DFT results

crystal  space group  system  method  remark  result  observed
CSiGe2  Pmm2  -  HISS  -  theoretical band gap 0.0 eV  -
BeCdSe2  P-4m2  +1% biaxial strain in the (001) plane  PBEsol on HSE06 bands with spin–orbit coupling  -  electron mobility averaged over all directions at 300 K 475.6 cm² V⁻¹ s⁻¹; electron mobility at 300 K averaged over directions in the strained plane 483.7 cm² V⁻¹ s⁻¹; out-of-plane electron mobility at 300 K under in-plane strain 459.4 cm² V⁻¹ s⁻¹; isotropically averaged hole mobility (T = 300 K) 103.5 cm² V⁻¹ s⁻¹; 300 K average hole mobility in the plane of the applied strain 114.8 cm² V⁻¹ s⁻¹; μh (300 K, perpendicular to the strained plane) 80.97 cm² V⁻¹ s⁻¹  -
Sn2PtSe6  P-31m  +1.5% biaxial strain in the (0001) plane, other dimensions held  rev-vdW-DF2  -  lowest optical-branch frequency at the BZ center (negative for an imaginary mode) 51.51 cm⁻¹  -
NaLuPo2  R-3m  -  PBEsol  -  mean atomic volume 32 Å³ per atom  -
Heusler FeCo2Ga  -  -  SCAN+rVV10  -  net spin moment 1.3 μ_B/atom  saturation moment per atom 1.292 μB
Ca6Al2C  C2/m  -  PBEsol  -  enthalpy of formation 0.0 eV per atom  -
Cu4Sb  I4/m  -  HSE06  -  bulk modulus 104 GPa  -
SrCu4Ag  F-43m  -  r2SCAN  -  mean atomic volume 16 Å³ per atom  -
RbVBr3  P63/mmc  -  PBEsol+DMFT  not the ground state  largest lasting magnetic moment of any d shell in the paramagnetic regime 2.966 μ_B; maximum instantaneous local moment of a d shell 3.051 μ_B  -
MgSc2SnO6  R3  -  PBEsol  -  mean atomic volume 11 Å³ per atom  -
Na2TlTaSe4  I-42m  -  LDA  -  me* 0.90 m₀  -
SrCaBi2O6  R3  -  r2SCAN  -  average high-frequency dielectric constant 4.575; n_avg (long-wavelength limit, mean over directions) 2.139; double refraction (ne − no) 0.025  -
ordered Ti0.25Hf0.75B  Pmm2  -  PET-OMAD-S (machine-learned potential)  -  mean atomic volume 12 Å³ per atom  -
Na2KAt3  P-3m1  -  PET-MAD-S 1.6 (machine-learned potential)  -  enthalpy of formation -1.4 eV per atom  -
MgZr2Au3  P4/mmm  -  vdW-DF-cx  -  electronic density of states near the Fermi level (within about 0.2 eV) 0.694 states/eV per atom  -
Zr2CoNi  P21/m  at 8 GPa  r2SCAN  -  a-axis length 5.138 Å; length of lattice vector b 3.988 Å; c-axis lattice parameter 6.350 Å; ρ 8.048 g cm⁻³; mean nearest-neighbor separation 2.590 Å; minimum first-shell coordination distance d_min of Zr 2.576 Å  -
Ti2Rh  I4/mmm  -  PBEsol  without LO-TO splitting  maximum zone-center phonon frequency (no LO-TO splitting) 348 cm⁻¹  -
WMoRh2  Pmmm  -  HSE06  doubtful  mean carrier speed at the Fermi energy 8.007 10⁵ m/s  -
Ir2In2B  Immm  at 3 GPa  LDA  -  mean atomic volume 15 Å³ per atom  -
wurtzite cadmium monosulfide  P63mc  -  PET-OMat-S (machine-learned potential)  -  mean atomic volume 26 Å³ per atom  volume 25.12 Å³/atom (diffraction)
HfTaB4  P6/mmm  -  AM05  -  enthalpy of formation -0.9 eV per atom  -
Na2PtS2  Immm  -  HSE06  -  enthalpy of formation -1.0 eV per atom  -
NaScS2  R-3m  -  PBEsol  -  enthalpy of formation -1.8 eV per atom  -
Hg3Zn3Se3STe2  Cm  -  PET-OMat-S (machine-learned potential)  -  mean atomic volume 28 Å³ per atom  -
titanium trisulphide  Cmcm  +1.5% biaxial strain in the (010) plane  GFN1-xTB (tight binding)  doubtful: it relaxed to a cell whose proportions differ from the given one's by over 8%  total energy per atom referenced to zero strain 3.625 meV/atom; mean in-plane normal stress in the tension-positive convention 2.323 GPa  -
InGa3AlAs2Sb3  Cm  -  PBEsol  -  Hill shear modulus 31.00 GPa; modulus of elasticity (Hill average) 78.28 GPa; maximum zone-centre phonon frequency ω_max of the modelled cell 321.2 cm⁻¹; excess enthalpy over a mechanical mixture of Cm Ga4AlAs2Sb3 and Cm In4AlAs2Sb3 10.10 meV/atom; ν_VRH 0.262; Vickers hardness HV from an empirical formula 4.682 GPa  -
diarsenic triselenide  Pnma  -  TASK  -  theoretical Eg (direct) 1.304 eV  As2Se3 (phase not stated): smallest direct gap 2.2 eV (single crystal, optical absorption and photoconduction)
In2Ga2N3Sb  R3m  at 4 GPa  r2SCAN  -  lowest optical-branch frequency at the BZ center (negative for an imaginary mode) 27.12 cm⁻¹  -
YNbSe4  C2/c  -  HSE06  -  theoretical Eg (direct) 0.664 eV  -
Mo6GaGe  Pm-3  -  vdW-DF2  doubtful: it includes the strain energy of another functional's geometry  enthalpy of formation 0.1 eV per atom  -
AuNi2Zn  I-4m2  -  PBEsol  -  elastic Debye temperature θD 307.1 K  -
Hf2TiN3  Immm  -  HISS  -  electronic density of states near the Fermi level (within about 0.2 eV) 0.301 states/eV per atom  -